orthorhombic LiCa2Mg2B3N6 (Fmmm) by r²SCAN → total (electronic + ionic) dielectric constant 17
CuSnO2 (P4mm), sheet, 1 layer by rev-vdW-DF2 (remark: doubtful) → density of states within about 0.2 eV of the Fermi energy 0.247 states/eV per atom
hexagonal BN (P-6m2) by optB88-vdW → average volume per atom 9 Å³ per atom [measured: BN (F-43m): volume 5.91 Å³/atom (diffraction)]
ZnSiCS (R3m), (11-20) surface, 9.9 Å film by PBEsol+D3(BJ) (remark: doubtful: it includes the strain energy of another functional's geometry) → surface energy 1.4 J m⁻²
monoclinic PbSi2N4 (Pm) by PBE+D3(BJ) → electron band mass 0.38 m0
trigonal ordered Cd0.75Hg0.25S0.75Se0.25 (P3m1) by PET-OMat-S+D3(BJ) (machine-learned potential) → E_f -0.5 eV atom⁻¹
rhombohedral TlSbTe2(11-20) surface (R-3m), 11.2 Å film by r²SCAN → ionization potential 4.4 eV
orthorhombic ordered TaW0.5Mo0.5C2 (Amm2) by GGA-PBEsol → density of states within about 0.4 eV of the Fermi energy 0.529 states/eV per atom
FePCl (Pmn21) by GGA-PBE → lattice constant a 3.301 Å, cell parameter along the b axis 5.172 Å, lattice constant c 5.443 Å
pyrite IrO2(110) surface, 3.4 Å film by GGA-PBEsol → density of states within about 0.2 eV of the Fermi energy 0.320 states/eV per atom
Sc2SeTe2 (P-6m2) by GGA-PBE → Voigt–Reuss–Hill shear modulus 16.62 GPa, E_Hill 44.80 GPa, elastic stiffness coefficient c11 74.92 GPa, elastic stiffness coefficient c12 57.14 GPa, elastic stiffness coefficient c13 12.08 GPa, elastic stiffness coefficient c33 127.9 GPa
rock-salt PbSe by HSE → computed smallest valence-to-conduction band gap at the same k-point 0.892 eV [measured: smallest direct gap 0.29 eV (rocksalt, 300 K)]